DFT results

According to r2SCAN, Au$_4$B (#166) (ε$_{biax}$ = -1.6% in the (0001) plane) has a volume of 16 Å³ per atom. At the r2SCAN level, TaSiSe$_2$ (#194) shows a volume of 21 Å³ per atom. At the PBEsol level, Sc2Ni6B (Fm-3m) (+2.4% uniaxial strain along [110]) shows a volume of 12 Å³ per atom. According to r2SCAN, ScPt$_2$Ga$_7$ (#139) (ε$_{biax}$ = -2.4% in the (110) plane) has a volume of 17 Å³ per atom. At the MACE-MPA-0 (machine-learned potential) level, Cr13CoIr2 (P4/mmm) shows a volume of 12 Å³ per atom. According to PBEsol, Cd$_2$Ge$_2$PAs$_3$ (#5) has a volume of 24 Å³ per atom. According to PBEsol, Cu$_4$AuSn (#5) has a volume of 14 Å³ per atom. According to PBEsol, rock salt plutonium monoantimonide has a volume of 29 Å³ per atom. Experiment gives PuSb (Fm-3m) a volume of 30.15 Å³/atom (diffraction).